First-principles data

We ran DFT-r2SCAN on tetragonal MnPdNiGa in I-4m2 and found that its unit-cell edge length a is 3.924 Å and its c lattice constant is 6.926 Å. In experiments on K3CrO8 (I-42m), a = 6.705 Å (powder X-ray diffraction). We ran DFT-r2SCAN on tetragonal K3CrO8 in I-42m and found that its unit-cell edge length a is 6.699 Å and its c lattice constant is 7.545 Å. When hexagonal Ca2Mg3Zn in P6_3/mmc is calculated with DFT-r2SCAN, the unit-cell edge length a is 6.149 Å and the c lattice constant is 9.411 Å. Measurements on GeSe (Pnma) find a density of 5.6 g/cm³. When trigonal GeSe in P3m1 is calculated with r2SCAN+rVV10, the unit-cell edge length a is 3.656 Å, the c lattice constant is 4.547 Å, the density is 4.781 g cm⁻³, the average nearest-neighbor distance ⟨dNN⟩ is 2.549 Å and the mean bond length at the Se site for 3-fold coordination is 2.549 Å. We ran DFT-r2SCAN on hexagonal ScHfPd4Ga2 in P-6m2 and found that its unit-cell edge length a is 4.272 Å and its c lattice constant is 8.550 Å. We ran DFT-r2SCAN on As incorporated on the P sublattice (As_P) in hexagonal MgIn2P2 in P6_3/mmc (on 1 of 16 sublattice sites) and found that its unit-cell edge length a is 3.943 Å, its c lattice constant is 17.04 Å, its average distance from the dopant site to its 6 nearest neighbors is 2.735 Å and its lattice volume change on a per-atom basis is 0.521 %. When hexagonal Mg14NiSn in P-6m2 is calculated with DFT-PBEsol, the unit-cell edge length a is 6.236 Å and the c lattice constant is 10.01 Å. We ran DFT-r2SCAN on hexagonal Ta5MoN6 in P-6 and found that its unit-cell edge length a is 5.192 Å and its c lattice constant is 5.799 Å. When Ru incorporated on the Ca sublattice (Ru_Ca) in cubic CaF2 in Fm-3m (on 1 of 8 sublattice sites) is calculated with DFT-r2SCAN, the unit-cell edge length a is 5.437 Å and the lattice volume change on a per-atom basis is -0.124 %. When Cd incorporated on the Zn sublattice (Cd_Zn) in rhombohedral RbZn2BO3Cl2 in R32 (x_Cd = 12.5%) is calculated with DFT-HSE06, the unit-cell edge length a is 5.005 Å, the c lattice constant is 28.05 Å, the average distance from the dopant site to its 3 nearest neighbors is 2.157 Å and the lattice volume change on a per-atom basis is 1.968 %. When CrRu2Co in P4/mmm is calculated with DFT-r2SCAN (remark: doubtful), the unit-cell edge length a is 3.773 Å and the c lattice constant is 3.593 Å. When Zr incorporated on the Y sublattice (Zr_Y) (17-fold site) in monoclinic Y3Ag3Ga8 in C2/m (on 1 of 6 sublattice sites) is calculated with DFT-r2SCAN, the unit-cell edge length a is 13.60 Å, the lattice constant b is 9.485 Å, the c lattice constant is 4.233 Å, the average distance from the dopant site to its 17 nearest neighbors is 3.219 Å and the lattice volume change on a per-atom basis is -1.282 %. We ran DFT-r2SCAN on Mg2Cd2S2TeSe in P4/mmm and found that its unit-cell edge length a is 3.972 Å, its c lattice constant is 5.611 Å, its density is 5.103 g cm⁻³, its average nearest-neighbor distance ⟨dNN⟩ is 2.805 Å, its mean bond length at the Se site for 6-fold coordination is 2.808 Å and its mean bond length at the Te site for 6-fold coordination is 2.808 Å. We ran DFT-r2SCAN on S incorporated on the N sublattice (S_N) in filled β-Mn-type Mo3Pd2N (on 1 of 4 sublattice sites) and found that its unit-cell edge length a is 6.903 Å, its average distance from the dopant site to its 6 nearest neighbors is 2.328 Å and its lattice volume change on a per-atom basis is 3.540 %. We ran DFT-r2SCAN on HfAuAl in P-6m2 and found that its unit-cell edge length a is 4.424 Å and its c lattice constant is 3.165 Å. When Te incorporated on the Ca sublattice (Te_Ca) in scheelite CaWO4 (on 1 of 8 sublattice sites) is calculated with DFT-HSE06, the unit-cell edge length a is 5.300 Å, the c lattice constant is 11.51 Å, the average distance from the dopant site to its 8 nearest neighbors is 2.595 Å and the lattice volume change on a per-atom basis is 2.199 %.